Computed values

We ran MACE-MPA-0 (machine-learned potential) on Co2C (dicobalt carbide) (Pnnm, #58) (+1.2% uniaxial strain along [100]) and found that its volume is 9 Å^3/atom. Experiment gives unstrained Co2C (Pnnm) a volume of 9.38 Å³/atom (diffraction).
We ran HSE06 hybrid DFT on Hf6NiGa2 (P-62m, #189) (remark: without LO-TO splitting) and found that its highest optical phonon frequency at Γ is 219 cm^-1.
We ran LAK on CrTiSi3C5 (P3m1, #156) and found that its E_f is 0.0 eV/atom.
When AuCd (R-3m, #166) is calculated with DFT (PBEsol) (remark: without LO-TO splitting), the highest optical phonon frequency at Γ is 157 cm^-1.